Computed values

r²SCAN run on hexagonal Pt3CaGeB (P6/mmm), no spin finished: ρ_calc = 12.10 g/cm3, cohesion energy = 5.55 eV per atom, electronic DOS g(E_F) = 0.49 per eV per atom
DD-RSH-CAM with spin-orbit coupling run on trigonal Sr2RaI6 (P31m) finished: calculated DD-RSH-CAM minimum direct gap minus fundamental gap = 0.00 eV
r²SCAN run on monoclinic NaCo2O4H (P21/m) finished: total magnetic moment per atom = 0.00 Bohr magnetons per atom
r2SCAN+rVV10 run on rhombohedral silver hexafluoroantimonate (AgSbF6) (R-3) finished: calculated energy gap = 2.21 eV
HSE run on orthorhombic strontium sulfate (SrSO4) (Cmcm) finished: total magnetic moment per atom = 0.00 Bohr magnetons per atom
r2SCAN+rVV10 run on rhombohedral potassium hexafluorobromate (KBrF6) (R-3m) finished: ρ_calc = 3.34 g/cm3, energy relative to competing phases = 6 meV/atom, cohesion energy = 2.57 eV per atom
r²SCAN run on monoclinic RuKSe2 (C2/c) finished: total magnetic moment per atom = 0.00 Bohr magnetons per atom
GGA-PBE run on hexagonal Rh3SmB2 (P6/mmm) finished: mean atomic volume = 13.5 A^3/atom [lab value: volume = 13.25 Å³/atom (diffraction)]